DFT results

Li2GeO3 in Cmc21; r²SCAN0; formation energy: -2.15 eV per atom
CsTmZnTe3 in Cmcm; BEEF-vdW; formation energy: -1.10 eV per atom
NdB4 in P4/mbm; vdW-DF3-opt2; formation energy: -0.59 eV per atom; vs experiment: formation enthalpy -266 kJ/mol (give or take 0.016, at 298 K)
Mg2GeSe4 in Pnma; r²SCAN0; formation energy: -1.06 eV per atom